Computed values

We ran EAM (force field) on orthorhombic AlCoCuTi (Pmmm) (remark: doubtful: it relaxed to a cell whose proportions differ from the given one's by over 8%) and found that its cell volume per atom is 14.3 Å³ per atom.
As measured, AlCu (C2/m) has a volume of 14.03 Å³/atom (diffraction). We ran DFT-LDA on monoclinic AlCu (P2<sub>1</sub>/m) and found that its cell volume per atom is 13.0 Å³ per atom.
When ZrTiAg2Si4 (P4mm) is calculated with vdW-DF3-opt2, the cell volume per atom is 16.1 Å³ per atom.
When monoclinic ordered Sr<sub>0.25</sub>Ca<sub>0.75</sub>SbN (Cm) is calculated with DFT (PBEsol), the cell volume per atom is 20.9 Å³ per atom.
When SrZn2F6 (P-31m) (-2% uniaxial strain along [1-100]) is calculated with PET-MAD-S 1.6 (machine-learned potential), the cell volume per atom is 14.1 Å³ per atom.
When tetragonal AgHf<sub>2</sub> (I4/mmm) is calculated with AM05, the cell volume per atom is 19.8 Å³ per atom.
Measurements on unstrained PtSe2 (P-3m1) find a volume of 20.18 Å³/atom (diffraction). When 1T-PtSe<sub>2</sub> (+0.5% [11-20] uniaxial strain) is calculated with r2SCAN+D3(BJ), the cell volume per atom is 21.0 Å³ per atom.
When orthorhombic ordered Ba<sub>0.25</sub>Sr<sub>0.75</sub>O<sub>2</sub> (Imm2) is calculated with HSE06 hybrid DFT, the cell volume per atom is 18.3 Å³ per atom.
As measured, unstrained VPt3 (I4/mmm) has a volume of 14.36 Å³/atom (diffraction). We ran HSEsol on D022 VPt3 (I4/mmm) (+1.5% uniaxial strain along [110]) and found that its cell volume per atom is 14.5 Å³ per atom.
When tetragonal ordered Zr<sub>0.5</sub>Ti<sub>0.5</sub>TaSi (I4mm) is calculated with DFT (PBEsol) (remark: doubtful: it relaxed to a cell whose proportions differ from the given one's by over 8%), the cell volume per atom is 17.0 Å³ per atom.
When cubic Na<sub>2</sub>O<sub>6</sub>TeTi (Fm-3m) is calculated with HSE06 hybrid DFT, the cell volume per atom is 11.2 Å³ per atom.
When tetragonal LaMg<sub>2</sub>Pt<sub>2</sub> (P4/mmm) is calculated with vdW-DF3-opt2, the cell volume per atom is 21.1 Å³ per atom.
When Ge4S3Se3Te2 (P3m1) is calculated with rVV10, the cell volume per atom is 24.1 Å³ per atom.
When Ta6Nb (R-3) is calculated with DFT (PBEsol), the cell volume per atom is 17.6 Å³ per atom.
When orthorhombic ordered Mg<sub>0.5</sub>Hg<sub>0.5</sub>S (Pmmn) is calculated with r2SCAN meta-GGA, the cell volume per atom is 19.6 Å³ per atom.
When orthorhombic C<sub>3</sub>GeHf<sub>3</sub>Sn (Amm2) is calculated with DFT (PBEsol), the cell volume per atom is 18.1 Å³ per atom.
When orthorhombic Au<sub>2</sub>RhRu (F222) is calculated with WC, the cell volume per atom is 15.3 Å³ per atom.
We ran optB86b-vdW on orthorhombic RuTa<sub>3</sub> (Immm) and found that its cell volume per atom is 16.7 Å³ per atom.
When tetragonal BaGa<sub>2</sub>Pt<sub>2</sub> (I4/mmm) is calculated with r2SCAN meta-GGA, the cell volume per atom is 21.4 Å³ per atom.
Measurements on Ba3CaO9Ru2 (P63/mmc) find a volume of 14.64 Å³/atom (diffraction). We ran DFT (PBEsol) on trigonal Ba<sub>3</sub>CaO<sub>9</sub>Ru<sub>2</sub> (P-3m1) and found that its cell volume per atom is 13.5 Å³ per atom.
We ran optB86b-vdW on rhombohedral CdLaPd<sub>2</sub> (R-3m) and found that its cell volume per atom is 21.7 Å³ per atom.
When trigonal ordered Cd<sub>0.875</sub>Zn<sub>0.125</sub>Te (P3m1) is calculated with SG4, the cell volume per atom is 33.4 Å³ per atom.
In the lab, Ca4OSb2 (I4/mmm) shows a volume of 25.53 Å³/atom (diffraction). We ran PET-OMAD-S (machine-learned potential) on anti-Ruddlesden-Popper Ca<sub>4</sub>OSb<sub>2</sub> (I4/mmm) and found that its cell volume per atom is 24.8 Å³ per atom.
When Zr2CuZn (P4/mmm) is calculated with DFT (PBEsol), the cell volume per atom is 17.3 Å³ per atom.